Simulation summary

Within PBEsol, chalcopyrite silver aluminium selenide (remark: without LO-TO splitting) is found to have a highest Γ-point phonon frequency of 353 cm-1.
Within PBEsol, As3BiGa4 (P-43m) (+4.5% shear strain between [001] and [110]) is found to have a calculated bandgap of 0.00 eV.
the Y-Hg-In compound Y2Hg2In (P4/mbm) (-4.5% biaxial strain in the (100) plane) was studied in r²SCAN, where its electronic density of states near the Fermi level (within about 0.2 eV) equals 0.645 states/eV per atom, its E_strained − E_unstrained equals 32.46 meV atom⁻¹ and its mean in-plane stress σ∥ (positive = tensile) equals -4.319 GPa.
Within PBEsol, hafnium tantalum vanadium carbide (Hf5TaVC3) (P3m1) (at 3 GPa) is found to have an electronic density of states near the Fermi level (within about 0.2 eV) of 0.572 states/eV per atom, a spin polarisation in the vicinity of the Fermi level of -0.54 % and a largest local magnetic moment (spin contribution) of 0.880 μ_B.
GePt3Si2Ti3 (Imm2) was studied in WC, where its calculated bandgap equals 0.88 eV.
Within WC, Al5SiS4 (I4/m) (at 12 GPa) is found to have an electronic density of states near the Fermi level (within about 0.2 eV) of 0.256 states/eV per atom.
zirconium ruthenium silicide (Zr6RuSi2) (P-62m) was studied in OFR2, where its volume per atom equals 19.4 Å^3/atom.
ordered GaSe0.75S0.25 (P63mc) (-2.4% uniaxial strain along [1-100]) was studied in MACE-MPA-0+D3(BJ) (machine-learned potential), where its E_strained − E_unstrained equals 3.902 meV atom⁻¹ and its uniaxial stress (tension positive) equals -2.193 GPa.
Within HSE06, the Ca-Zn-Al compound Ca2Zn7Al (P-4m2) (on the lattice of Sr2Zn7Al) is found to have a calculated bandgap of 0.00 eV.
Within PBEsol, CaFeOTe (Cmcm) is found to have an E_f of -1.36 eV atom⁻¹.
Within PBEsol, Mn2FeAs (F-43m) (+1% uniaxial strain along [111]) is found to have a cell parameter a of 5.646 angstrom, a mass density of 8.884 g/cm3, an avg. NN distance rNN of 2.437 angstrom, a minimum first-shell distance around As of 2.436 angstrom, a longest center-to-vertex distance in the As coordination polyhedron of 2.472 angstrom and an average transverse strain of -0.266 %.
Al3GeSc2Si (P-1) (P-1 order with 100% unlike pairs) was studied in r2SCAN+D3(BJ), where its volume per atom equals 16.9 Å^3/atom.
Within PET-MAD-S 1.6 (machine-learned potential), BC8 silicon (+2.4% uniaxial strain along [001]) is found to have an E_strained − E_unstrained of 4.995 meV atom⁻¹ and a uniaxial stress (tension positive) of 3.657 GPa.
Al2BiO8Sb (Immm) was studied in MACE-MPA-0 (machine-learned potential), where its volume per atom equals 11.1 Å^3/atom.
zirconium manganese gallium carbide (ZrMnGaC) (P-6m2) was studied in MACE-MPA-0 (machine-learned potential) (remark: without LO-TO splitting), where its highest Γ-point phonon frequency equals 529 cm-1.
Hg2PoTe (P4/mmm) was studied in HSE06, where its electronic density of states near the Fermi level (within about 0.2 eV) equals 0.463 states/eV per atom and its average vF equals 8.026 10⁵ m/s.
Ir8Pt (I4/mmm) was studied in PET-OMat-S (machine-learned potential) (remark: without LO-TO splitting), where its highest Γ-point phonon frequency equals 185 cm-1.
Within HSE06+D3(BJ), S2Sc2Se3Zn2 (P-3m1) is found to have an E_f of -1.19 eV atom⁻¹.
B11 AuTi (-2% biaxial strain in the (001) plane) was studied in BEEF-vdW, where its volume per atom equals 17.2 Å^3/atom. As measured, unstrained AuTi (Pm-3m) has a volume of 17.23 Å³/atom (diffraction).
Mg2CoSn (P63/mmc) (+0.5% biaxial strain in the (0001) plane) was studied in PBEsol, where its electronic density of states near the Fermi level (within about 0.2 eV) equals 0.591 states/eV per atom, its E_strained − E_unstrained equals 0.744 meV atom⁻¹ and its mean in-plane stress σ∥ (positive = tensile) equals 1.069 GPa.
Within r²SCAN, lead tin telluride (PbSnTe2) (P4/mmm) (-2.25% biaxial strain in the (001) plane, other dimensions held) is found to have an E_strained − E_unstrained of 14.97 meV atom⁻¹ and a mean in-plane stress σ∥ (positive = tensile) of -3.262 GPa.
Ru2NiGeSi2 (P4/mmm) was studied in r²SCAN, where its E_f equals -0.36 eV atom⁻¹.
Within DD-RSH-CAM, InGaWO6 (P-31c) is found to have a calculated minimum vertical band gap of 5.079 eV.
the Mo-Pt compound MoPt2 (P6/mmm) was studied in rMGGAC, where its calculated bandgap equals 0.00 eV.